PET-OMat-S (machine-learned potential) predicts that Au5Ag6In3 (P3m1) has a volume of 19.2 Å³ per atom.
PET-OMAD-S (machine-learned potential) predicts that stannite-type Cu2CdSiTe4 has a formation energy of -0.12 eV per atom.
r2SCAN predicts that ordered GeS0.5Se0.5 (R-3m) has a volume of 20.8 Å³ per atom.
SevenNet-0 (machine-learned potential) predicts that Mn2FeGe (Ama2) has a volume of 11.8 Å³ per atom.
PBEsol predicts that Sc2In3AlN6 (Amm2) (+1.5% uniaxial strain along [010]) (remark: doubtful) has a hole mass (harmonic mean over directions) of 0.830 m_e.
SevenNet-0 (machine-learned potential) gives double perovskite strontium copper tungstate (-1.5% uniaxial deformation along [100]) an energy relative to the unstrained cell of 1.263 meV/atom and a uniaxial stress, positive in tension of -2.099 GPa.
In experiments on unstrained TiS2 (C2/m), the volume is 39.12 Å³/atom (diffraction). PET-OMAD-S+D3(BJ) (machine-learned potential) predicts that cubic titanium disulfide (Fd-3m) (+0.75% (001) biaxial strain) has a volume of 17.5 Å³ per atom.
MACE-MPA-0 (machine-learned potential) gives RuNbO4 (Cmmm) a lowest optical phonon at the zone centre (negative if imaginary) of -98.75 cm⁻¹.
PBE+D3(BJ) gives MgB2Br8 (P-3m1) a mean electron effective mass of 0.58 electron masses.
HSE06 gives Ba2TiSnO6 (Pmm2) a calculated band gap of 3.24 eV.
PBE predicts that ordered GaP0.375As0.25Sb0.375 (P3m1) has a formation energy of -0.23 eV per atom.
LDA gives NaSn3 (Pm-3m) (-1.2% uniaxial strain along [001]) a density of states within about 0.2 eV of the Fermi level of 0.407 states/eV per atom, an energy relative to the unstrained cell of 0.472 meV/atom and a uniaxial stress, positive in tension of -0.402 GPa.